DFT results

| Formula | Symmetry | Case | Theory | Result | experiment |
|---|---|---|---|---|---|
| NdPbGe | Cmcm | - | r²SCAN | B0 61 GPa | - |
| Bi7Te5 | P-3m1, no. 164 | - | a learned potential, on slabs that it relaxed and DFT didn't | mean surface energy γ of the equilibrium morphology (slabs relaxed by ML force field, not by DFT) 0.36 J/m^2; area fraction of the dominant facet family in the Wulff shape (MLIP-relaxed slabs, no DFT relaxation) 51 %; flatness of the Wulff polyhedron based on surface slabs relaxed only with a machine-learned force field 1.33; elongation of the equilibrium crystal shape from slabs relaxed with a machine-learned potential rather than DFT 1; sphericity of the equilibrium crystal shape from slabs relaxed with a machine-learning potential rather than DFT 0.90 | - |
| GeNbSe | C2/m, no. 12 | - | r²SCAN+rVV10 | theoretical density 7.31 g cm⁻³; E_compound − E_competing phases 277 meV per atom; cohesive energy per atom 4.94 eV/atom; D(EF) 0.21 per eV per atom | - |
| Sn11Ni10K18O40 | P1, no. 1 | - | r²SCAN+U | B0 100 GPa | - |
| Pt3AgSn4 | P63/mmc | - | r²SCAN | volume 21 Å³ per atom | - |
| Au12Ti | Im-3, no. 204 | - | r²SCAN | volume 18 Å³ per atom | - |
| B1 tantalum(IV) carbide | - | - | r²SCAN | volume 11 Å³ per atom | volume 11.04 Å³/atom (diffraction) |
| BaPd2Hg2 | I4/mmm | - | r²SCAN | volume 25 Å³ per atom | - |
| ordered Na0.5Li0.5F | Pnma, no. 62 | - | r²SCAN | theoretical density 2.75 g cm⁻³; E_compound − E_competing phases 39 meV per atom; cohesive energy per atom 4.12 eV/atom | - |
| W13Ta3Rb3S32 | P-6, no. 174 | - | r²SCAN+rVV10 | net spin moment 0.0 μB/atom | - |
| Nb11VSi11B | Imm2 | (231) surface | r²SCAN | surface formation energy 1.5 J/m^2 | - |
| Ta2Ti2Sc9C11 | P-1, no. 2 | - | r²SCAN | theoretical density 5.15 g cm⁻³; E_compound − E_competing phases 54 meV per atom; cohesive energy per atom 6.76 eV/atom; D(EF) 0.16 per eV per atom | - |
| VZr2Si2 | P4/mbm, no. 127 | (100) face | r²SCAN | electron work function 3.8 eV | - |
| DyRbSe2 | R-3m, no. 166 | (10-14) face | r²SCAN+rVV10 | surface formation energy 0.5 J/m^2 | - |
| PtBa2H4 | I4/mmm, no. 139 | - | r²SCAN+rVV10 | B0 39 GPa | - |
| Ga4CdS7 | C2, no. 5 | P atom occupying a S lattice site | r²SCAN, against HSE06's band edges | donor ionization energy 2.42 eV; acceptor level above the VBM 1.34 eV; depth of the defect's deepest level from the nearer band edge 1.34 eV; peak position of the acceptor luminescence band 1.18 eV; classical capture barrier height in the configuration coordinate diagram 0.57 eV | - |